Calculated properties

Task: estimate the GGA-PBEsol result for orthorhombic MnCdO4 (Imma) (under an applied pressure of 9 GPa).
Answer: unit cell dimension a 5.190 Å, b-axis length 5.842 Å, lattice parameter c 9.661 Å, crystal density 5.246 g/cc, average nearest-neighbour interatomic distance 1.752 Å and average Mn-site bond length (6 nearest neighbors) 1.872 Å

Q: What does GGA-PBE give for trigonal ordered Sn0.25Si0.25Ge0.5 (P3m1) (P3m1 ordering, 17% unlike pairs)?
A: The unit cell dimension a is 4.179 Å, the lattice parameter c is 20.50 Å, the crystal density is 4.695 g/cc and the average nearest-neighbour interatomic distance is 2.512 Å.

Task: estimate the GGA-PBEsol result for cubic zirconium nitride (Fm-3m) (under an applied pressure of 10 GPa).
Answer: unit cell dimension a 4.502 Å, crystal density 7.661 g/cc and average nearest-neighbour interatomic distance 2.251 Å
As measured, ZrN (NaCl type, Fm-3m) at ambient pressure has a density of 7.349 g/cm³ (X-ray density). As measured, ZrN (rock salt, Fm-3m) at ambient pressure has a = 4.61 Å.

Task: estimate the GGA-PBE result for Ge5SiN8 (I-4).
Answer: unit cell dimension a 6.835 Å, lattice parameter c 6.773 Å, crystal density 5.282 g/cc, average nearest-neighbour interatomic distance 1.821 Å, d_min(Ge–first shell) 1.849 Å and d_max from Ge to its first coordination shell 1.881 Å

Q: What does PBE+U give for triclinic Cs4FeGe2O7 (P-1)?
A: The unit cell dimension a is 6.772 Å, the b-axis length is 7.719 Å and the lattice parameter c is 7.791 Å.

Q: What does PBE+D3(BJ) give for 2H-WSe2 (P63/mmc) (-3.6% biaxial strain in the (0001) plane)?
A: The unit cell dimension a is 3.161 Å, the lattice parameter c is 12.97 Å, the crystal density is 10.11 g/cc, the average nearest-neighbour interatomic distance is 2.515 Å, the d_min(W–first shell) is 2.515 Å and the d_max from W to its first coordination shell is 2.515 Å.
Measurements on unstrained WSe2 (P63/mmc) find a = 3.289, c = 12.988 Å. Measurements on unstrained WSe2 (hexagonal, P63/mmc) find a density of 9.2 g/cm³ (298 K).

Task: estimate the GGA-PBE result for GdNi (Cmcm).
Answer: unit cell dimension a 3.765 Å, b-axis length 10.39 Å, lattice parameter c 4.220 Å, crystal density 8.684 g/cc, average nearest-neighbour interatomic distance 2.741 Å and d_min(Gd–first shell) 2.891 Å
In the lab, it shows a = 3.764, b = 10.329, c = 4.242 Å (diffraction, on the paper's own axes) and a density of 8705 kg/m³, or 8.705 g/cm³ (CrB type, polycrystal).

Task: estimate the PBE+D3(BJ) result for orthorhombic phosphorus (Cmce) ((010) biaxial strain, ε = +1.6%).
Answer: unit cell dimension a 3.380 Å, b-axis length 10.17 Å, lattice parameter c 4.231 Å, crystal density 2.829 g/cc, average nearest-neighbour interatomic distance 2.248 Å and d_min(P–first shell) 2.248 Å
Experimentally, P (oC8, Cmce) has a = 3.32 Å (on the paper's own axes). Experimentally, unstrained P (orthorhombic black, Cmce) has a density of 2.69 g/cm³.